Computed values

| compound | symmetry | system | theory | remark | result | observed |
|---|---|---|---|---|---|---|
| TiNb7 | I4/mmm | Sn substituting for Nb (site 2 of 3), 1 in 28 | DFT (r2SCAN) | - | lattice constant a 4.672 Å; lattice constant c 13.20 Å; mean distance from the doped site to its 8 nearest neighbours 2.938 Å; change in volume per atom 0.607 % | - |
| AgInTe2 | Pna21 | Zn substituting for In, 1 in 8 | DFT (r2SCAN) | - | lattice constant a 7.813 Å; lattice constant b 9.126 Å; lattice constant c 7.517 Å; mean distance from the doped site to its 4 nearest neighbours 2.655 Å; change in volume per atom -1.823 % | - |
| LaAg2Sn2 | I4/mmm | - | DFT (r2SCAN) | - | lattice constant a 4.565 Å; lattice constant c 11.85 Å; density 7.963 g/cm³; mean distance to the nearest neighbour 2.919 Å; shortest distance between two atoms 2.770 Å | - |
| α′-Ag3In | Pm-3m | Y-on-Ag substitution, site fraction 1/24 | DFT (r2SCAN) | - | lattice constant a 4.221 Å; mean distance from the doped site to its 12 nearest neighbours 3.073 Å; change in volume per atom 2.622 % | - |
| 4Hb-TaS2 | P63/mmc | - | r2SCAN+D3(BJ) | - | lattice constant a 3.342 Å; lattice constant c 23.76 Å; density 7.085 g/cm³; mean distance to the nearest neighbour 2.464 Å; mean spacing of the layers 5.940 Å | a = 3.332, c = 23.62 Å (4Hb); TaS2 (phase not stated): density = 6.86 g/cm³ |
| UHg2 | P6/mmm | - | DFT-PBEsol | - | lattice constant a 5.068 Å; lattice constant c 2.950 Å; density 16.18 g/cm³; mean distance to the nearest neighbour 2.934 Å; shortest distance between two atoms 2.926 Å | a = 4.976, c = 3.218 Å (diffraction), density = 15.29 g/cm³ (hexagonal) |
| K2YScTe4 | P2/m | I substituting for Te (next to 3 K, 1 Sc and 2 Y), 1 in 16 | DFT (r2SCAN) | - | lattice constant a 7.627 Å; lattice constant b 4.394 Å; lattice constant c 8.550 Å; mean distance from the doped site to its 6 nearest neighbours 3.377 Å; change in volume per atom 0.005 % | - |
| wurtzite InN | P63mc | - | DFT (r2SCAN) | - | lattice constant a 3.548 Å; lattice constant c 5.721 Å | a = 3.54, c = 5.74 Å (wurtzite) |
| In2GaAl3As6 | P1 | Zn-on-Al substitution (site 2 of 3), site fraction 1/12 | DFT (r2SCAN) | - | lattice constant a 4.094 Å; lattice constant b 8.218 Å; lattice constant c 9.213 Å; mean distance from the doped site to its 4 nearest neighbours 2.457 Å; change in volume per atom -0.143 % | - |
| Hf2Rh | Fd-3m | Sc substituting for Hf (6-fold site), 1 in 16 | DFT (r2SCAN) | - | lattice constant a 12.30 Å; mean distance from the doped site to its 6 nearest neighbours 2.798 Å; change in volume per atom -0.156 % | - |
| SrHgSn | Cmc21 | Zr-on-Sr substitution, site fraction 1/8 | DFT (r2SCAN) | - | lattice constant a 4.959 Å; lattice constant b 8.525 Å; lattice constant c 8.107 Å; mean distance from the doped site to its 14 nearest neighbours 3.515 Å; change in volume per atom -2.621 % | - |
| Pt5S8Se2 | P-3m1 | P substituting for S (site 1 of 4), 1 in 24 | r2SCAN+D3(BJ) | - | lattice constant a 3.594 Å; lattice constant c 25.11 Å; mean distance from the doped site to its 3 nearest neighbours 2.358 Å; change in volume per atom -1.739 % | - |
| chalcopyrite ZnSiAs2 | I-42d | - | DFT (r2SCAN) | - | lattice constant a 5.606 Å; lattice constant c 10.93 Å | a = 5.611 Å (chalcopyrite, 298 K) |
| ordered RbMg0.5Cd0.5F3 | P4/mmm | - | DFT (r2SCAN) | - | lattice constant a 5.962 Å; lattice constant c 4.281 Å | - |
| BiGaSe3 | P-1 | - | DFT-PBEsol | - | lattice constant a 3.901 Å; lattice constant b 7.671 Å; lattice constant c 10.03 Å | - |
| 2H delafossite CuAlO2 | - | - | DFT (r2SCAN) | - | lattice constant a 2.843 Å; lattice constant c 11.32 Å | a = 2.858, c = 11.293 Å (diffraction) |
| ordered Mg0.25Cd0.5Zn0.25Te | P1 | In-on-Mg substitution, site fraction 1/4 | DFT (r2SCAN) | - | lattice constant a 6.472 Å; lattice constant b 7.917 Å; lattice constant c 12.03 Å; mean distance from the doped site to its 4 nearest neighbours 2.945 Å; change in volume per atom 1.536 % | - |
| Ba3LaTa2O9 | P-3m1 | - | DFT (r2SCAN) | - | lattice constant a 5.975 Å; lattice constant c 7.538 Å | - |
| Pt3GaO8 | R-3m | - | r2SCAN+D3(BJ) | - | lattice constant a 6.151 Å; lattice constant c 12.84 Å | - |
| Cr5Al | Cmmm | - | DFT (r2SCAN) | doubtful | lattice constant a 4.220 Å; lattice constant b 12.64 Å; lattice constant c 2.994 Å | - |
| Y4Cu2ZnGa | R-3m | - | DFT (r2SCAN) | - | lattice constant a 4.980 Å; lattice constant c 24.47 Å | - |
| K3Ta2NbO9 | Cmmm | vanadium-on-Nb substitution, site fraction 1/4 | DFT (r2SCAN) | - | lattice constant a 5.627 Å; lattice constant b 16.88 Å; lattice constant c 3.976 Å; mean distance from the doped site to its 6 nearest neighbours 1.913 Å; change in volume per atom -1.064 % | - |
| CoPt4Ni2Cu | P4mm | Pd-on-Ni substitution (site 2 of 2), 25% Pd doping | DFT-PBEsol | - | lattice constant a 2.693 Å; lattice constant c 14.61 Å; mean distance from the doped site to its 12 nearest neighbours 2.696 Å; change in volume per atom 1.963 % | - |
| cubic ZnO2 | - | Na-on-Zn substitution, site fraction 1/16 | DFT (r2SCAN) | - | lattice constant a 4.885 Å; mean distance from the doped site to its 6 nearest neighbours 2.250 Å; change in volume per atom 0.760 % | - |
| MnB | Cmcm | Ti-on-Mn substitution, site fraction 1/12 | DFT (r2SCAN) | - | lattice constant a 2.990 Å; lattice constant b 7.716 Å; lattice constant c 2.946 Å; mean distance from the doped site to its 7 nearest neighbours 2.266 Å; change in volume per atom 1.849 % | - |
| Nb5MoSi2 | P-4m2 | - | DFT (r2SCAN) | - | lattice constant a 5.051 Å; lattice constant c 5.071 Å; density 7.913 g/cm³; mean distance to the nearest neighbour 2.588 Å; mean distance from Nb to its 14 nearest neighbours 2.940 Å | - |
| Mn4CrO8 | C2/m | Zn-on-Mn substitution (site 2 of 3), site fraction 1/8 | DFT (r2SCAN) | not the ground state | lattice constant a 10.28 Å; lattice constant b 5.718 Å; lattice constant c 6.007 Å; mean distance from the doped site to its 6 nearest neighbours 2.146 Å; change in volume per atom -1.094 % | - |
| CdInPS | R3m | Au-on-Cd substitution, site fraction 1/7 | DFT (r2SCAN) | - | lattice constant a 4.148 Å; lattice constant c 20.45 Å; change in volume per atom -0.887 % | - |
| K5CoPoO2 | P4/mmm | Te substituting for Po, 1 in 4 | DFT (r2SCAN) | - | lattice constant a 5.435 Å; lattice constant c 8.915 Å; mean distance from the doped site to its 12 nearest neighbours 3.699 Å; change in volume per atom -0.411 % | - |
| Pt2SSe3 | - | sheet | hybrid DFT (HSE06) | - | lattice constant a 3.647 Å; lattice constant b 12.63 Å; height between the outermost atoms 2.771 Å | - |
| rhombohedral Bi2Se3 | R-3m | - | r2SCAN+D3(BJ) | - | lattice constant a 4.143 Å; lattice constant c 29.30 Å | a = 4.14, c = 28.7 Å (tetradymite, 298 K) |
| In6Ga2Bi | C2/m | - | DFT-PBEsol | - | lattice constant a 10.70 Å; lattice constant b 4.694 Å; lattice constant c 9.766 Å; density 7.750 g/cm³; mean distance to the nearest neighbour 3.109 Å; β of the conventional cell 115.0 ° | - |